Simulation summary

Ru3Rh (P-6m2, no. 187); DFT-PBE; formation energy: 0.00 eV atom⁻¹
B1 chromium mononitride; DFT (LDA) (remark: not the ground state); ρ: 6.885 g/cm³; mean nearest-neighbour (NN) spacing: 1.997 Å; a: 3.993 Å; average distance from the Cr site to its 6 nearest neighbors: 1.997 Å; vs measured: density 6.12 g/cm³ (fcc), a = 4.135 Å (powder X-ray diffraction)
Mo3P (trimolybdenum phosphide) (I-42m, no. 121), uniaxial [001] strain of -1.5%; DFT-PBEsol; mean density of states in a window of roughly ±0.4 eV centred on EF: 0.684 states/eV per atom; elastic strain energy: 3.464 meV atom⁻¹; σ (uniaxial, tension positive): -5.106 GPa
GeBiSbS4, sheet; DFT-PBE; calculated direct band gap: 1.004 eV
CaIn2 (P63/mmc, no. 194), -2.4% equibiaxial strain in (0001); DFT-r2SCAN; a: 4.785 Å; c: 7.906 Å; ρ: 5.713 g/cm³; mean nearest-neighbour (NN) spacing: 2.977 Å; distance from calcium to the closest atom in its first coordination shell: 3.184 Å; d_max from Ca to its first coordination shell: 3.953 Å; vs measured: unstrained CaIn2 (CaIn2 type, P63/mmc): a = 4.9, c = 7.75 Å
MgCd2STe2 (Imm2), +2% biaxial strain in the (100) plane; DFT-PBE; lowest q = 0 optical phonon frequency ν_opt (minus sign if imaginary): 36.67 cm⁻¹
LaTiAl2O6 (P-3m1, no. 164); SevenNet-0 (machine-learned potential); volume: 11.6 Å³ per atom
MgS (P63mc), -1.5% uniaxial strain along [1-100], other dimensions held; PBEsol+D3; CBM effective mass: 0.25 m₀